Formula & Symmetry & Case & Theory & Remark & Result & expt. \\
\hline
Hf2WTiO8 & Pm & (001) in-plane biaxial strain of -2.4%, no out-of-plane cell relaxation & PBEsol & - & magnetization M 0.00 Bohr magnetons per atom & - \\
In2GaAlN4 & Pc & -0.8% biaxial strain in the (001) plane & mBJ & - & theoretical band gap 1.99 eV & - \\
In5Al2N7 & C2 & - & PET-OMat-S (machine-learned potential) & - & compression modulus 137 GPa & - \\
CuPt-type In0.5Ga0.5As & - & (0001) in-plane biaxial strain of +2.4%, no out-of-plane cell relaxation & PET-OMat-S (machine-learned potential) & - & strain energy 11.77 meV atom⁻¹; mean in-plane stress σ_∥ (positive = tensile) 2.776 GPa & - \\
W (wolfram) & - & - & PBEsol & - & compression modulus 335 GPa & bulk modulus 300 GPa (single crystal, from single-crystal elastic constants) \\
ScYAl2N4 & P-42m & - & PET-OMAD-S+D3(BJ) (machine-learned potential) & - & G_VRH 44.89 GPa; Hill Young's modulus E_H 123.3 GPa; elastic tensor component C11 226.4 GPa; elastic tensor component C12 148.5 GPa; elastic tensor component C13 129.5 GPa; elastic tensor component C33 204.4 GPa & - \\
ordered Sc0.5Al0.5N & P4/mmm & -1% (110) biaxial strain & PBE & doubtful & ⟨ε_∞⟩ 9.281 & - \\
SrTiO3 (strontium titanium oxide) & Amm2 & -1% (010) biaxial strain & PBEsol & doubtful & theoretical direct gap E_g,dir 2.143 eV & unstrained SrTiO3 (Pm-3m): smallest direct gap 3.85 eV (spectroscopic ellipsometry at room temperature) \\
Zr2Fe & I4/mcm & +0.5% uniaxial strain parallel to [100] & PBEsol & - & near-Fermi-level density of states (DOS, window half-width ≈ 0.2 eV) 1.011 states/eV per atom; strain energy 0.113 meV atom⁻¹; axial stress under uniaxial loading (tensile positive) 0.349 GPa & - \\
CoNiGe2 & Pmc21 & +1% (100) biaxial strain & r2SCAN & - & theoretical band gap 0.00 eV & - \\
NbMoS4 & P-6m2 & - & r2SCAN & - & near-Fermi-level density of states (DOS, window half-width ≈ 0.2 eV) 0.422 states/eV per atom & - \\
Ca4HfN4 & P-1 & +1% (100) biaxial strain & r2SCAN & - & electron effective mass 0.41 mₑ & - \\
α-titanium & P63/mmc & - & PBEsol & - & near-Fermi-level density of states (DOS, window half-width ≈ 0.2 eV) 1.068 states/eV per atom; mean Fermi velocity ⟨v_F⟩ 2.742 10⁵ m/s; G_VRH 45.08 GPa; Hill Young's modulus E_H 120.1 GPa; relative energy vs. the P6/mmm polymorph 13.30 meV atom⁻¹; Poisson's ratio from the Hill-averaged bulk and shear moduli 0.332 & shear modulus 43.8 GPa (293 K, isotropic aggregate), Young's modulus 116 GPa (ultrasonic pulse-echo), Poisson's ratio 0.321 (isotropic) \\
ZrWNi & Imma & AFM, alternating (010) planes & PBE & - & mean atomic volume 16.5 Å³ per atom & - \\
ordered Mg0.25Zn0.75Se & P3m1 & - & PBEsol & - & formation energy -0.79 eV atom⁻¹ & - \\
Zn4ZrP2Bi2 & P4/mmm & - & PBEsol & - & density ρ 6.993 g/cm3; average nearest-neighbor distance 2.522 Å; unit cell dimension a 4.062 Å; unit-cell edge length c 11.98 Å; first-shell ⟨d⟩ at the Bi site 2.907 Å & - \\